compound; symmetry; system; theory; remark; result; experiment
Zr2Hf2CN3(11-20); R3m, rhombohedral; d_slab = 8.1 Å; GGA-PBEsol; -; surface energy 3.14 J/m²; -
AlGaScN3; Imm2, orthorhombic; neutral N monovacancy (site 2 of 3), 30 atoms per supercell; GGA-PBE; -; "calculated widest gap near the Fermi level 1.083 eV; calculated gap between filled and empty levels 0.000 eV"; -
GeSb2Se4; R3m, rhombohedral; freestanding sheet, number of layers: 1; rVV10; doubtful; work function 5.83 eV; -
Al4ZnNi(100); I422, tetragonal; d_slab = 9.1 Å; GGA-PBEsol; -; surface energy 1.29 J/m²; -
Pb2SSe(110); P4/mmm, tetragonal; d_slab = 6.0 Å; HSE03; -; calculated band gap 1.79 eV; bulk PbS0.5Se0.5 (alloy, Fm-3m): band gap = 0.33 eV (300 K)
W2NbTaSe8; Pmm2, orthorhombic; substitutional Bi impurity at the Se site (site 3 of 4), 1 out of 16; GGA-PBE; doubtful: it includes the strain energy of another functional's geometry; substitution energy 1.91 eV; -
wurtzite cadmium sulfide(10-10); P63mc, hexagonal; d_slab = 14.6 Å; Stillinger-Weber (force field); -; surface energy 0.80 J/m²; -
W3Nb2S5Se5; Cm, monoclinic; freestanding sheet, number of layers: 1; r²SCAN; doubtful; electron affinity 5.49 eV; -
Sn4GeS3Te2; Cm, monoclinic; -; GGA-PBEsol; -; "lattice constant a 7.203 Å; lattice constant b 4.159 Å; lattice constant c 17.23 Å"; -
HgZnK8P2As2; Pm, monoclinic; -; GGA-PBEsol; -; volume 35.3 Å³ per atom; -
α-platinum dioxide; P-3m1, trigonal; freestanding sheet, 2L; GGA-PBEsol; -; hole mass (harmonic mean over directions) 2.073 m_e; -
copper diphosphide(110); P21/c, monoclinic; d_slab = 3.5 Å; GGA-PBEsol; -; ionization potential 4.88 eV; -
ZnSnN2; R3m; O substituting for N (next to 3 Sn and 1 Zn), 1 in 14; GGA-PBEsol; -; substitution energy -1.75 eV; -
VMnO4(001); P21/c, monoclinic; d_slab = 4.9 Å; GGA-PBE; -; net moment 0.67 μB per atom; -
CdP2SnS6; R-3; sheet, 2 layers; PBE+D2; doubtful: it includes the strain energy of another functional's geometry; cleavage energy 0.17 J/m²; -
Cu2Mg; Fd-3m, cubic; neutral Mg monovacancy, 24-atom simulation cell, Cu-rich chemical potentials; AM05; doubtful: it includes the strain energy of another functional's geometry; defect formation energy 1.96 eV; -